Computed values

- zinc blende gallium(III) phosphide: PW91 V/N 21.2 A^3/atom; vs measured: volume = 20.24 Å³/atom (diffraction)
- InGaAl2N4 (Pm): GW (G0W0 from PBEsol) calculated smallest direct gap 2.789 eV
- Li2Co3NbO8 (R-3m), -3% uniaxial strain along [1-100], other dimensions held: DFT (PBE) strain energy per atom 7.262 meV per atom, σ (uniaxial, tension positive) -7.451 GPa
- In3Ga2AlP6 (Cm): r2SCAN+D3(BJ) enthalpy of formation -0.45 eV/atom
- hexagonal diamond Si (P63/mmc), +2.4% uniaxial strain along [0001]: DFT (PBEsol) lowest ω_opt(Γ) (< 0 if imaginary) 104.0 cm-1
- NiAs-type RhBi: DFT (PBE) V/N 22.4 A^3/atom; vs measured: volume = 20.55 Å³/atom (diffraction)
- B2 HfPt: r2SCAN+rVV10 V/N 18.0 A^3/atom; vs measured: volume = 16.85 Å³/atom (diffraction)
- Ge2STe (Pm): WC lowest ω_opt(Γ) (< 0 if imaginary) 54.52 cm-1
- SnPbSi (Pm): LAK calculated Eg 0.00 eV
- LiHgPO4 (Pnma): DFT (PBE) harmonic mean of the directional hole effective masses 1.810 mₑ
- osbornite (titanium mononitride), -0.8% uniaxial strain along [001]: r2SCAN meta-GGA electronic DOS in a window of about ±0.2 eV centered on the Fermi energy 0.394 states/eV per atom, mean Fermi velocity ⟨vF⟩ 7.492 10⁵ m/s
- MgCd3Te4 (Cm), +2.4% biaxial strain in the (010) plane, other dimensions held: DFT (PBEsol) strain energy per atom 9.886 meV per atom, average in-plane normal stress (+ tensile, − compressive) 1.981 GPa